First-principles data

HSE06 predicts that Ba3O5Si [I4/mcm] has a computed least direct gap of 5.07 eV, a density of 5.76 g/cm³ and an energy above competing phases of -1 meV/atom.
HSE06 predicts that Au3KS2 [P-3m1] has a computed least direct gap of 2.76 eV.
HSE06 predicts that RbGaSe2 [C2/c] has a computed least direct gap of 2.92 eV and a computed band gap with spin-orbit coupling of 2.89 eV.
HSE06 gives O3P2 [P21] a computed least direct gap of 1.87 eV.
HSE06 gives CuMgSbO4 [Imma] a computed least direct gap of 0.69 eV.
HSE06 gives AlGeMgN3 [Cc] a computed least direct gap of 4.55 eV.
HSE06 gives Ge2Se3Te [C2] a computed least direct gap of 2.20 eV and a computed band gap with spin-orbit coupling of 1.65 eV.
HSE06 predicts that As4Ga10Te12Zn3 [P-43n] has a computed least direct gap of 1.21 eV.
HSE06 gives PtTh2N2 [P-3m1] a computed least direct gap of 1.15 eV and a computed band gap with spin-orbit coupling of 0.91 eV.
HSE06 gives AgAsCaO4 [Cmcm] a computed least direct gap of 4.14 eV and a density of 4.85 g/cm³.
HSE06 predicts that LaNO5SiY2 [Cmc21] has a computed least direct gap of 4.93 eV and a computed band gap with spin-orbit coupling of 4.89 eV.
HSE06 predicts that monoclinic Mo2O8Zr [C2/c] has a computed least direct gap of 4.53 eV, a computed band gap with spin-orbit coupling of 4.40 eV, a density of 4.74 g/cm³ and an energy above competing phases of 38 meV/atom. In the lab, it shows a density of 4.771 g/cm³ (monoclinic, powder, X-ray density, X-ray diffraction).
r2SCAN+U+rVV10 gives alpha-V2O5 [Pmmn] a computed least direct gap of 2.47 eV. In the lab, V2O5 (Pmmn) shows a smallest direct gap of 2.3 eV (powder, diffuse reflectance).
HSE06 gives LuNO2Si [C2/c] a computed least direct gap of 5.58 eV.
HSE06 predicts that H2Se4Zn3 [Fdd2] has a computed least direct gap of 3.02 eV and a computed band gap with spin-orbit coupling of 2.95 eV.
HSE06 predicts that MoO3 [P212121] has a computed least direct gap of 3.06 eV. Experiment gives MoO3 (orthorhombic alpha-MoO3, Pnma) a smallest direct gap of 3.2 eV (nanostructure, diffuse reflectance spectroscopy).